At the r²SCAN+D3(BJ) level, AsS in P63mc shows a density of electronic states g(E) within roughly 0.2 eV on either side of the Fermi level of 0.720 states/eV per atom, an average band velocity magnitude at EF of 3.776 10⁵ m/s and an energy per atom referenced to the P21/c structure of 614.4 meV atom⁻¹.
At the DFT (PBEsol) level, CrBiMoSb3 in Pm (+1.2% uniaxial strain along [100]) shows a net spin moment of 0.5 μB/atom.
According to SevenNet-0 (machine-learned potential), ordered Hf0.5Zr0.5MoN2 in No. 25 ((001) plane strained biaxially by +1%) has a cell volume per atom of 11 Å^3/atom.
According to SevenNet-0 (machine-learned potential), BaTiO3 in P63/mmc has a cell volume per atom of 15 Å^3/atom. Measurements on BaTiO3 (R3m) find a volume of 12.84 Å³/atom (diffraction).
At the PBE+D3(BJ) level, rutile germanium(IV) oxide shows a bulk modulus B of 216 GPa. When it is measured, the bulk modulus is 258 GPa (rutile, K' fixed at 7).
According to DFT (PBE), Ag2F5LiNa2 in No. 44 (at a pressure of 12 GPa) has a cell volume per atom of 11 Å^3/atom.
According to DFT (PBE), vacancy-ordered double perovskite cesium titanium(IV) chloride (at a pressure of 6 GPa) has a cell volume per atom of 25 Å^3/atom. In experiments on Cs2TiCl6 (Fm-3m) at ambient pressure, the volume is 29.64 Å³/atom (diffraction).
According to DFT (r2SCAN), Ti2MoAlC2 in P63mc (at 5 GPa) has a cell volume per atom of 12 Å^3/atom.